At the r2SCAN+D3(BJ) level, C10H7I2NO3S (P-1) shows a volume of 13.1 Å³ per atom.
At the PBEsol+DMFT level, tetragonal Rb2NiBr5 (I4mm, #107) shows a theoretical band gap of 0.00 eV.
At the GGA-PBEsol level, La4ZnCdAs8 (I-42m) shows a density of states within about 0.4 eV of the Fermi level of 0.262 states/eV per atom.
At the DFT-LDA level, monoclinic ZrPtSe3Te (Cm, #8) (at 1 GPa) shows a density of states within about 0.2 eV of the Fermi level of 0.257 states/eV per atom.
According to rev-vdW-DF2, rhombohedral OsP6O12 (R-3, #148) has a volume of 13.9 Å³ per atom.
According to DFT-LDA, trigonal Hf4Si2CN (P-3m1, #164) has an energy of formation of -1.21 eV per atom.
At the revPBE0 level, monoclinic lead metastannate (PbSnO3) (C2/m, #12) (+0.75% biaxial strain in the (001) plane) (remark: doubtful: the k-points may have missed a band edge, or a crossing of bands) shows a theoretical band gap of 3.79 eV. Experiment gives unstrained PbSnO3 (Fd-3m) a band gap of 2.8 eV (powder, UV-vis diffuse reflectance).
At the PET-OMat-S (machine-learned potential) level, monoclinic HgZn3SSe3 (Cm, #8) shows a volume of 24.3 Å³ per atom.